orthorhombic TiZrGe in Ima2, #46 by GGA-PBEsol => average volume per atom 17.7 Å³ per atom
tetragonal TaPdAl in I4mm, #107 by PET-OMat-S (machine-learned potential) => ΔH_f -0.53 eV per atom
rhombohedral Ga4PBi2Sb in R3m, #160 by HSE06 hybrid DFT => calculated E_gap 0.00 eV
rhombohedral ZrSn3S6Se2 in R-3m, #166 by PET-MAD-S 1.6 (machine-learned potential) (remark: without LO-TO splitting) => top zone-centre optical mode 329 cm^-1
CaPbCl4 in P4/mmm by optB88-vdW => reciprocal of the direction-averaged inverse hole effective mass 1.225 m₀, Hill shear modulus 11.08 GPa, Hill-averaged Young's modulus 30.47 GPa, C11 55.14 GPa, C12 42.81 GPa
tetragonal ordered Sn0.8Ge0.2 in I4/m, #87 by WC => average volume per atom 25.4 Å³ per atom
In2AlGaSbAs3 in Cm by SevenNet-0+D3(BJ) (machine-learned potential) => Θ_D (elastic) 215.6 K
gallium antimonide (GaSb) by PET-OMAD-S (machine-learned potential) => Hill shear modulus 26.07 GPa, Hill-averaged Young's modulus 66.22 GPa, C11 70.71 GPa, C12 36.60 GPa, C44 34.65 GPa, ν (Hill average) 0.270 [experiment: shear modulus = 34.2 GPa (isotropic average of measured elastic constants), Young's modulus = 76 GPa (cubic, 298 K), C11 = 88.5 GPa (ZnS type, single crystal, adiabatic), C12 = 41.2 GPa (single crystal, 298 K, adiabatic), C44 = 43.16 GPa (298 K, ultrasonic wave velocities), Poisson's ratio = 0.31 (zincblende)]
tetragonal Ru2CuAl in P4/mmm, #123 by PET-OMAD-S (machine-learned potential) => C44 149.6 GPa, ν (Hill average) 0.322, longitudinal wave speed c_L in a polycrystal 5.908 km/s, polycrystalline shear wave velocity 3.026 km/s, Θ_D (elastic) 431.9 K
rhombohedral HfMo2Si2C5 in R3m, #160 by PET-OMat-S (machine-learned potential) (remark: without LO-TO splitting) => top zone-centre optical mode 810 cm^-1
ReO3-type CaHfF6 by MGGAC => calculated E_gap 8.62 eV
NaBO2 in I-42d by AFQMC => cohesive energy 5.564 eV per atom